## trigonal In4MgPbTe4I4 (P3m1)
r2SCAN+rVV10 results
volume: 36.8 Å³ per atom

## trigonal K2SbOF5 (P3_1)
r2SCAN+rVV10 results
volume: 15.0 Å³ per atom

## orthorhombic Mg2HfS4 (magnesium hafnium sulfide) (Cmmm)
r2SCAN+rVV10 results
volume: 19.9 Å³ per atom

## LiAlO2 (P41212)
r2SCAN results
volume: 10.4 Å³ per atom
lab value: volume = 10.43 Å³/atom (345 K, diffraction)

## WRe (P21/m), no spin
r2SCAN results
volume: 15.4 Å³ per atom

## Ti3N2 (C2/m)
r2SCAN results
volume: 11.3 Å³ per atom

## hexagonal Sc2Se3O9 (P6_3/m)
r2SCAN+rVV10 results
volume: 15.2 Å³ per atom
lab value: volume = 15.68 Å³/atom (diffraction)

## rhombohedral AgGaAl2C (silver gallium aluminum carbide) (R-3m)
r2SCAN results
volume: 14.0 Å³ per atom

## orthorhombic MnWSb7B7F64 (Cmm2)
r2SCAN+rVV10 results
volume: 12.8 Å³ per atom

## FeB2 (P21/m)
r2SCAN results
volume: 7.1 Å³ per atom
lab value: FeB2 (P6/mmm): volume = 8.12 Å³/atom (diffraction)

## rhombohedral SmCoO3 (samarium cobalt oxide) (R-3c), no spin
r2SCAN+U results
volume: 10.5 Å³ per atom
lab value: SmCoO3 (Pm-3m): volume = 10.55 Å³/atom (diffraction)

## tetragonal HfPt5Bi2 intermetallic (I4/mmm)
r2SCAN results
volume: 20.4 Å³ per atom

## FeRuRhGe (F-43m)
r2SCAN results
volume: 13.4 Å³ per atom

## hexagonal Zr2TlAsSe2 (P-6m2)
r2SCAN+rVV10 results
volume: 24.2 Å³ per atom

## orthorhombic GaBe2Ge2N5 (Cmc2_1)
HSEsol results
volume: 9.4 Å³ per atom

## orthorhombic Cu9O2 (copper oxide) (Immm)
r2SCAN results
volume: 11.6 Å³ per atom

## trigonal Ti2In2N (titanium indium nitride) (P-3m1)
r2SCAN results
volume: 16.4 Å³ per atom

## tetragonal Ga14InSb3As12 (I-4)
r2SCAN+rVV10 results
volume: 24.0 Å³ per atom

## rhombohedral Ba3B2Te6 (R-3c)
HSE06 results
volume: 37.5 Å³ per atom

## tetragonal KPt2Zn4 intermetallic (P4/mmm)
r2SCAN results
volume: 21.2 Å³ per atom

## tetragonal LaCuSb2 (lanthanum copper antimonide) (P4/nmm)
PBEsol results
volume: 24.0 Å³ per atom

## Cs2TlBiO3 (P213)
HSE06 results
volume: 28.1 Å³ per atom

## rhombohedral SnNiP2S6 (R3)
r2SCAN+rVV10 results
volume: 21.5 Å³ per atom

## cubic PtSn intermetallic (Pm-3m)
r2SCAN+rVV10 results
volume: 18.4 Å³ per atom
lab value: PtSn (P63/mmc): volume = 19.91 Å³/atom (diffraction)

## rhombohedral Cs3LaIrO6 (cesium lanthanum iridium oxide) (R-3c)
PBEsol results
volume: 20.1 Å³ per atom

## Ag4AuGa3(SO4)8 (C2/m)
r2SCAN results
volume: 12.6 Å³ per atom

## cubic CeHfO4 (cerium hafnium oxide) (Fd-3m)
r2SCAN results
volume: 12.1 Å³ per atom

## Ru2GaAlGe (Cmcm)
r2SCAN-L results
volume: 14.0 Å³ per atom

## orthorhombic Na2Pd2In intermetallic (Immm)
r2SCAN+rVV10 results
volume: 21.3 Å³ per atom

## PdIn32Sn8S31 (R3)
HSEsol results
volume: 25.9 Å³ per atom

## cubic HfMgSr3Si3O12 (Ia-3)
r2SCAN results
volume: 12.3 Å³ per atom

## orthorhombic TiWO5 (titanium tungsten oxide) (Cmcm)
r2SCAN+U results
volume: 16.9 Å³ per atom